First-principles data

Compound & Symmetry & Case & observed & Method & Remark & Result \\
\hline
Ag2CdO4 & I41/amd & - & - & r2SCAN & - & mean atomic volume 14.4 Å³/atom \\
InC3Te & R-3m & temperature: 300 & - & Boltzmann equation in r²SCAN+rVV10 & - & mean relative phonon linewidth at 300 K (dispersion-corrected r2SCAN) 1.0 %; coherence fraction κ$_{C}$/(κ$_{P}$ + κ$_{C}$) at 300 K from r2SCAN BTE calculations 2.00 % \\
Cu5Al9TiS20 & C2/m & - & - & r²SCAN, from the optical spectrum & - & plasma frequency of the conduction electrons 2.10 eV \\
terbium iridium boride (TbIr4B4) & P4_2/n, #86 & - & - & r²SCAN+rVV10 & - & mean atomic volume 12.6 Å³/atom \\
stannite-type SnHgCu2Te4(1 1 0) & - & - & - & r2SCAN & - & surface formation energy 0.34 J m⁻² \\
CaNi2O4 & Pnma & (301) surface & - & r2SCAN & - & workfunction 5.20 eV \\
rhombohedral Au$_{6}$SnGe$_{3}$Si$_{6}$P$_{12}$ & R3m & temperature: 300 & - & HSE06 & - & lattice thermal conductivity along the c axis at 300 K (BTE, HSE06) 0.61 W m⁻¹ K⁻¹ \\
tetragonal LaScO$_{3}$ & I4/mcm & - & LaScO3 (Pnma): band gap 6.0 eV (onset of optical conductivity) & HSE06 & - & theoretical minimum direct band gap 4.69 eV; theoretical band gap with SOC 4.67 eV \\
hexagonal HfTi$_{2}$TaN$_{4}$ & P6$_{3}$/mmc & - & - & r2SCAN & - & mean atomic volume 10.3 Å³/atom \\
tetragonal PtSnO$_{4}$ & I4/m & temperature: 300 & - & r2SCAN & - & κ$_{L}$ along c at 300 K (r2SCAN-BTE) 58.01 W m⁻¹ K⁻¹ \\
trigonal Zn$_{2}$ZrTiN$_{4}$ & P3m1 & - & - & PBEsol & - & mean atomic volume 11.3 Å³/atom \\
TaOBr3 & P42/m & - & - & r2SCAN & - & net spin moment 0.00 μB/atom \\
Hf4SbN4Br2 & R-3m & - & - & r²SCAN+rVV10 & - & heat of formation -1.75 eV per atom \\
tetragonal CdZn$_{2}$As$_{2}$ & I4$_{1}$/acd & (112) surface plane & - & r2SCAN & - & surface formation energy 0.37 J m⁻² \\
KBa3Ta4O12 & Im-3m & - & - & r2SCAN & - & difference in reflectivity between polarization directions at a wavelength of 633 nm 0 points; a* − b* 20 \\
cubic Ba$_{2}$ZrPoO$_{6}$ & Fm-3m & - & - & r2SCAN & - & bulk modulus 144 GPa \\
cubic Mg$_{8}$CuAg$_{7}$Sb$_{8}$ & F-43m & - & - & r²SCAN+rVV10 & - & net spin moment 0.00 μB/atom \\
TiV3Ge2Si6 & C222 & spin-orbit: if heavy & - & r2SCAN & - & ω$_{ln}$ 28.2 meV; electron–phonon coupling constant times mean square phonon energy (r2SCAN, including any spin–orbit correction) 283 meV² \\
tetragonal La$_{4}$Al$_{3}$ & I4/mmm & - & - & r2SCAN & - & bulk modulus 40 GPa \\
rhombohedral LiVO$_{3}$ & R-3 & - & - & DD-r²SCANH & - & offset of the lowest direct gap above the band gap computed with DD-r²SCANH 0.02 eV \\
trigonal Lu$_{2}$ZnS$_{4}$ & P3m1 & gap: HSE06, wavelength: 589, thickness: 500 & - & r²SCAN+rVV10 with independent particles and HSE06's gap, where absorption reaches 1 per μm & 1.30 eV above the gap & photon energy at α = 1 × 10⁴ cm⁻¹ 3.26 eV \\
orthorhombic Ca$_{6}$NbO$_{8}$ & Cmmm & gap: G0W0, wavelength: 589, thickness: 500 & - & r²SCAN with independent particles and G0W0's gap, at long wavelengths & - & independent-particle refractive index in the long-wavelength limit 1.95; static birefringence Δn (IPA) 0.243 \\
rhombohedral Tm$_{3}$Lu$_{5}$O$_{12}$ & R-3 & temperature: 300 & - & r2SCAN & - & largest principal value of the r2SCAN BTE lattice thermal conductivity tensor at 300 K 13.69 W m⁻¹ K⁻¹; isotopically pure average lattice thermal conductivity at 300 K (r2SCAN, BTE) 13.28 W m⁻¹ K⁻¹; four-phonon contribution to the total scattering rate of heat-carrying phonons at 300 K (BTE, r2SCAN) 2.6 %; MFP below which phonons contribute 50% of κ$_{lat}$ at 300 K (r²SCAN, BTE) 127.5 nm; κ$_{lat}$ along the a axis at 300 K from the phonon Boltzmann equation in r2SCAN 13.07 W m⁻¹ K⁻¹; BTE-calculated b-direction phonon thermal conductivity κ$_{ph}$ at 300 K in r2SCAN 13.07 W m⁻¹ K⁻¹ \\
tetragonal Ag$_{3}$SbTe$_{4}$ & I-42m & - & - & r2SCAN & - & shear modulus 12 GPa; elastic modulus (E) 32 GPa \\